DFT results

HSE06+D3 run on C8H4N2Se2 in P2_1/c, external pressure of 0.5 GPa finished: a-axis lattice constant = 4.067 Å, cell length b = 15.82 Å, unit-cell edge length c = 7.245 Å, mass per unit volume = 2.409 g/cc, ⟨dNN⟩ = 1.280 Å, shortest center-to-vertex distance in the N coordination polyhedron = 1.282 Å
HSE06 run on Cd5Hg2STe6 in Cm, (001) plane strained biaxially by +2.4% finished: a-axis lattice constant = 15.53 Å, cell length b = 4.690 Å, unit-cell edge length c = 13.28 Å, mass per unit volume = 6.064 g/cc, ⟨dNN⟩ = 2.778 Å, shortest center-to-vertex distance in the Te coordination polyhedron = 2.838 Å
r²SCAN run on CaTi2O4-type ferroferric oxide, external pressure of 10 GPa (remark: not the ground state) finished: a-axis lattice constant = 2.834 Å, cell length b = 9.555 Å, unit-cell edge length c = 9.683 Å, mass per unit volume = 5.865 g/cc, ⟨dNN⟩ = 2.000 Å, shortest center-to-vertex distance in the Fe coordination polyhedron = 1.957 Å [measured: Fe3O4 (magnetite, inverse spinel, Fd-3m) at ambient pressure: density 5.18 g/cm³]
PBEsol run on AuAg4CuSn4 in Pm, (100) plane strained biaxially by -0.5% finished: a-axis lattice constant = 5.977 Å, cell length b = 4.599 Å, unit-cell edge length c = 7.560 Å, mass per unit volume = 9.386 g/cc, ⟨dNN⟩ = 2.763 Å, shortest center-to-vertex distance in the Ag coordination polyhedron = 2.680 Å
r²SCAN run on Zr2TiMoN4 in P2/m, (100) plane strained biaxially by +1.5% finished: a-axis lattice constant = 5.292 Å, cell length b = 3.208 Å, unit-cell edge length c = 5.589 Å, mass per unit volume = 7.138 g/cc, ⟨dNN⟩ = 2.201 Å, shortest center-to-vertex distance in the Ti coordination polyhedron = 2.167 Å
PBEsol run on Fe2Pd2Ni3 in C2/m, (001) plane strained biaxially by -0.8% finished: a-axis lattice constant = 8.127 Å, cell length b = 3.568 Å, unit-cell edge length c = 5.805 Å, mass per unit volume = 9.981 g/cc, ⟨dNN⟩ = 2.513 Å, shortest center-to-vertex distance in the Fe coordination polyhedron = 2.499 Å
r2SCAN+rVV10 run on TiSTe in P2/m finished: a-axis lattice constant = 6.221 Å, cell length b = 3.491 Å, unit-cell edge length c = 6.505 Å, mass per unit volume = 4.903 g/cc, ⟨dNN⟩ = 2.536 Å, β (conventional cell) = 95.67 deg
r²SCAN run on Ni2Pd4Ge3 in Amm2, -2% biaxial strain in the (001) plane finished: a-axis lattice constant = 3.107 Å, cell length b = 11.62 Å, unit-cell edge length c = 6.949 Å, mass per unit volume = 10.07 g/cc, ⟨dNN⟩ = 2.462 Å, shortest center-to-vertex distance in the Ni coordination polyhedron = 2.536 Å
HSE06 run on ilmenite-type lithium niobate finished: a-axis lattice constant = 5.194 Å, unit-cell edge length c = 14.27 Å, mass per unit volume = 4.416 g/cc, ⟨dNN⟩ = 1.930 Å, shortest center-to-vertex distance in the Nb coordination polyhedron = 1.875 Å, longest Nb–X distance (X = first-shell neighbor) = 2.117 Å [measured: a = 5.212, c = 14.356 Å (diffraction); LiNbO3 (trigonal 3m, R3c): density 4.64 g/cm³ (single crystal)]
PBEsol run on PdNi2 in P-3m1, (0001) plane strained biaxially by +0.75% finished: a-axis lattice constant = 2.617 Å, unit-cell edge length c = 6.124 Å, mass per unit volume = 10.23 g/cc, ⟨dNN⟩ = 2.477 Å, shortest center-to-vertex distance in the Ni coordination polyhedron = 2.413 Å, longest Ni–X distance (X = first-shell neighbor) = 2.617 Å
PBEsol run on Cr2Co3Ir3 in Fmmm, uniaxial [100] strain of +2.25% (remark: doubtful) finished: a-axis lattice constant = 7.301 Å, cell length b = 7.283 Å, unit-cell edge length c = 7.300 Å, mass per unit volume = 14.67 g/cc, ⟨dNN⟩ = 2.578 Å, shortest center-to-vertex distance in the Cr coordination polyhedron = 2.578 Å
rVV10 run on C31H19N3 in Cc finished: a-axis lattice constant = 16.57 Å, cell length b = 14.04 Å, unit-cell edge length c = 9.114 Å, mass per unit volume = 1.365 g/cc, ⟨dNN⟩ = 1.169 Å, β (conventional cell) = 95.75 deg